Calculated properties

C15 ZrZn2 (space group Fd-3m), at 2.5 GPa by DFT (PBEsol) -> calculated band gap 0.00 eV; vs lab value: ZrZn2 (Fd-3m) at ambient pressure: band gap 0 eV (a metal, no gap)
Pb2SnS2Se (space group #44) by DFT (r2SCAN) (remark: doubtful: the gap is so narrow that the bands may be inverted) -> mean electron effective mass 0.11 m_e
Ti2W2AlC3 (space group #156), ε_biax = +1% in the (0001) plane by DFT (PBE) -> density of states within about 0.4 eV of the Fermi level 0.304 states/eV per atom, energy relative to the unstrained cell 3.456 meV/atom, mean in-plane stress, positive in tension 4.584 GPa
Ga3PSb2 (space group #44) by WC (remark: doubtful: the gap is so narrow that the bands may be crossed or inverted) -> calculated band gap 0.13 eV
Se (space group Pmma) by DFT (PBE) -> density of states within about 0.4 eV of the Fermi level 0.546 states/eV per atom
gray tin (elemental tin) by DFT (PBE) -> density 5.355 g/cm³, mean distance to the nearest neighbour 2.881 Å, lattice constant a 6.653 Å, mean distance from the Sn site to its 4 nearest neighbours 2.881 Å; vs lab value: density 5.76 g/cm³ (α, 293 K), a = 6.489 Å (α, diamond, below 13 C)
tetragonal yttrium(III) phosphate, under +6.75% shear between [100] and [001] by HSE06@PBE -> calculated band gap 7.92 eV; vs lab value: unstrained YPO4 (I41/amd): optical gap 8.55 eV (powder, 7 K, exciton peak in VUV luminescence excitation spectrum)
MoSSe (space group P-6m2), +1% uniaxial strain along [0001], other dimensions held by PBE+D3(BJ) -> lowest optical phonon at the zone centre (negative if imaginary) 31.67 cm⁻¹